Q: What does DFT-r2SCAN give for tetragonal ordered Mg<sub>0.25</sub>Hg<sub>0.5</sub>Zn<sub>0.25</sub>Te (I-42m)?
A: The volume is 33.2 Å³ per atom.

Task: estimate the DFT-r2SCAN result for cubic TiCu<sub>2</sub>Ga (F-43m).
Answer: density of states within about 0.2 eV of the Fermi level 0.486 states/eV per atom, mean Fermi velocity 4.012 10⁵ m/s, Drude plasma energy (mean over directions) 4.437 eV, resistivity times mean free path, ρλ (mean over directions) 11.50 10⁻¹⁶ Ω m² and energy relative to the Fm-3m structure 63.02 meV/atom

Q: What does vdW-DF-cx give for IrO2 (P42/mnm)?
A: The volume is 10.6 Å³ per atom.
In the lab, it shows a volume of 10.68 Å³/atom (diffraction).

Q: What does DFT-r2SCAN give for triclinic ordered KSbS<sub>0.5</sub>TeSe<sub>0.5</sub> (P1)?
A: The lowest optical phonon at the zone centre (negative if imaginary) is 28.54 cm⁻¹, the mean electronic relative permittivity is 6.610 and the long-wavelength refractive index (mean over directions) is 2.571.

Q: What does DFT-PBEsol give for tetragonal MnInAl<sub>2</sub> (I4/mmm)?
A: The volume is 15.6 Å³ per atom.

Task: estimate the DFT (LDA) result for cubic AuAl (P2<sub>1</sub>3).
Answer: volume 16.1 Å³ per atom

Task: estimate the DFT-r2SCAN result for triclinic Na<sub>2</sub>BeGeSe<sub>3</sub>S (P1) (biaxial ε<sub>∥</sub> = -1.5%, (001) plane).
Answer: energy relative to the unstrained cell 2.860 meV/atom and mean in-plane stress, positive in tension -1.215 GPa

Task: estimate the DFT-HSE06 result for Li2BaCaSb2 (P-3m1).
Answer: calculated band gap 0.77 eV